First-principles data

EuGa<sub>2</sub>Se<sub>4</sub> [#70] / r2SCAN0 / calculated minimum vertical gap between the valence and conduction bands 3.31 eV
ferroelectric tin thiohypodiphosphate, at the r²SCAN equilibrium geometry / CAM-B3LYP / calculated minimum vertical gap between the valence and conduction bands 5.59 eV
ZrO2 [P42/nmc], on the r2SCAN+rVV10 structure / r2SCAN / electronic part of the relative permittivity (ε<sub>el</sub>) 5.09 [measured: electronic permittivity = 4.9 (tetragonal, average over directions)]
cotunnite (PbCl2) [Pnma] / BEEF-vdW / lattice parameter along the a axis 7.886 angstrom / b lattice parameter 4.637 angstrom / c-axis lattice parameter 9.567 angstrom [measured: a = 7.608, b = 4.525, c = 9.03 Å (on the paper's own axes)]